Calculated properties

* MgHf3N4 (Pm-3m): derived from Eliashberg theory (on r²SCAN's linear response, with PBEsol's spin-orbit correction) defect-free depairing current density jdp 17.8 MA/cm²
* Sc4SiTe3 (P2/c), (10-1)-oriented surface: r²SCAN+rVV10 work function Φ 3.57 eV
* CdBe4Te5 (I-4m2): r²SCAN+rVV10 cell volume per atom 24.6 Å³/atom
* 1T-RhTe2 (P-3m1): Eliashberg theory (on r²SCAN's linear response, with PBEsol's spin-orbit correction) intrinsic coherence length ξ0 (r²SCAN, SOC-corrected where applicable) 160 nm, λ⟨ω²⟩ (r2SCAN, with any SOC correction) 123 meV², logarithmic average phonon frequency ω_log in r2SCAN, including any spin-orbit correction 8.9 meV
* VDy2O5 (P21/c): HSE06, on the structure from r²SCAN+U, of the electrons alone, at long wavelengths optical birefringence 0.134, optical index n 1.994
* Ni5ZrO10B2 (Pnma), gap: HSE06, wavelength: 248, period: 100, width: 30, height: 150: r²SCAN+U with the gap of HSE06, with independent particles film refractive index at 248 nm 2.39, imaginary part of the film's refractive index at 248 nm 0.06
* Zn4MgTe5 (I-4m2), (101)-oriented surface: r²SCAN+rVV10 specific surface energy 0.50 J/m²
* Fe3InSi2 (P6/mmm), (21-30) surface: r²SCAN work function Φ 4.17 eV
* Ba2Sr3Nb10O30 (P1): HSE06 calculated Eg^dir 4.17 eV [lab value: Ba0.4Sr0.6Nb2O6 (tetragonal tungsten bronze, P4bm): band gap = 3.35 eV (ceramic, UV-visible absorption)]
* AlTe (R-3m): a calculation of effective masses (r²SCAN on HSE06+D3's structure, without spin-orbit coupling) separation ΔE between the top valence band and the next lower band at the hole band edge 1.44 eV
* Ag2HgSnSe4 (Pmn21), (010) surface: r²SCAN+rVV10 specific surface energy 0.25 J/m²
* chalcopyrite AlAgTe2, temperature: 600, bands: hse06, carriers: electrons, doping: 19: strained cells' stresses (r²SCAN+rVV10) input longitudinal modulus for the AMSET calculation 73 GPa
* K2CuC2O6 (Fdd2): r²SCAN+U magnetization M 0.09 μ_B/atom
* monazite-type VLaO4, temperature: 900, bands: hse06, doping: 19: r²SCAN's bands fitted to HSE06's (with spin-orbit coupling) bandgap of the input band structure (HSE06 with spin-orbit coupling, negative if the bands overlap) 5.15 eV
* orthorhombic Mo3Fe2O12: HSE06, on the structure from r²SCAN+U, of the electrons alone, at long wavelengths optical birefringence 0.043, optical index n 1.899
* GaCd2AgTe4 (I-42m): DD-r²SCANH with spin-orbit coupling DD-r²SCANH direct–fundamental gap difference Eg,dir − Eg 0.00 eV
* BeZn3Se4 (P-43m): r²SCAN+rVV10 magnetization M 0.00 μ_B/atom
* Zn3CdSe4 (P-43m): HSEsol cell volume per atom 23.6 Å³/atom
* RbSbTeO6 (Imma): DD-RSH-CAM with spin-orbit coupling calculated Eg^dir − Eg (DD-RSH-CAM) 0.26 eV
* LaAu2Al3 (P6/mmm), (11-21) surface: r²SCAN work function Φ 4.10 eV
* IrRu3Nd2B4 (P-4m2): r²SCAN (remark: 4f moments left out) magnetization M 0.00 μ_B/atom
* Zn3LuP3 (P63/mmc): HSE06 cell volume per atom 19.3 Å³/atom
* Ga2Fe5Si (R-3m), double counting: fixed, bands: r2scan, kelvin: 600: r²SCAN+DMFT at 600 K with a fixed double counting, paramagnetic, with an assumed rate for phonons (remark: sensitive to the assumed scattering) paramagnetic-state thermoelectric power at 600 K from dynamical mean-field theory 29 μV K⁻¹
* Be2SiO4 (R-3): r²SCAN r2SCAN phonon thermal conductivity in the a direction at 300 K from Boltzmann transport theory 50.13 W m⁻¹ K⁻¹, κ_lat,b (300 K, BTE, r2SCAN) 50.13 W m⁻¹ K⁻¹, c-axis lattice thermal conductivity at 300 K from the Boltzmann transport equation with r2SCAN 80.45 W m⁻¹ K⁻¹, mean free path above which phonons carry half of the heat at 300 K (Boltzmann transport, r²SCAN) 166.6 nm, lattice contribution to the thermal conductivity at 300 K (directional average, single isotope per element, r2SCAN + BTE) 60.74 W m⁻¹ K⁻¹, relative weight of four-phonon processes in the scattering of heat-conducting phonons at 300 K (r2SCAN Boltzmann transport) 2.6 %